Simulation summary

tetragonal C3 Ca1 Li2 [I4/mmm] | r²SCAN+rVV10 | magnetic moment 0.00 Bohr magnetons per atom
ZnCoS2 [I-42d] | r²SCAN | magnetic moment 0.00 Bohr magnetons per atom
monoclinic K1 Li1 Pt1 Se3 [C2/m] | GGA-PBE | mean atomic volume 27.3 A^3/atom
cubic O6 Rb2 Ru1 Ta1 [Fm-3m] | r²SCAN | enthalpy of formation -2.05 eV per atom
tetragonal Al2 Mg9 Ni4 O16 [P4/mmm] | GGA-PBEsol | enthalpy of formation -2.28 eV per atom
tetragonal B1 La1 Ru1 [P4/nmm] | GGA-PBE | mean atomic volume 20.9 A^3/atom
orthorhombic Cu2 Pt1 S6 [Pnnm] | r²SCAN | enthalpy of formation -0.23 eV per atom
trigonal Br2 C1 La2 [P-3m1] | rev-vdW-DF2 | enthalpy of formation -1.21 eV per atom
monoclinic Be1 Mg1 N4 Si2 [Pc] | r²SCAN | total (electronic + ionic) dielectric constant 9.2
orthorhombic N1 Ti2 Zr1 [Cmmm] | r²SCAN | mean atomic volume 15.1 A^3/atom
rhombohedral Ag1 Fe1 S2 [R3m] | r²SCAN | mean atomic volume 20.9 A^3/atom; vs experiment: Ag1 Fe1 S2 (I-42d): volume 20.04 Å³/atom (diffraction)
Ca2Cu3O4Cl2 [I4/mmm] | r²SCAN | enthalpy of formation -1.73 eV per atom
Na2AgBr3 [P4/nmm] | HSE | computed bandgap 2.78 eV
HfTa2Ir3Ge3 [Imm2] | GGA-PBE | mass density 13.23 g/cc | formation energy with respect to competing phases 50 meV atom⁻¹ | crystal binding energy relative to isolated atoms 6.83 eV per atom | DOS at E_F 0.86 per eV per atom
triclinic H1 Li1 O4 S1 [P1] | r²SCAN+rVV10 | mass density 2.01 g/cc | formation energy with respect to competing phases 30 meV atom⁻¹ | crystal binding energy relative to isolated atoms 4.27 eV per atom; vs experiment: H1 Li1 O4 S1 (P21/c): density 2.123 g/cm³ (286 K)
NaLaFeNbO6 [P21] | r²SCAN+U | largest local moment 3.99 Bohr magnetons | saturation magnetization 0.00 T | FM stabilisation energy against the most favourable competing order -16 meV per magnetic atom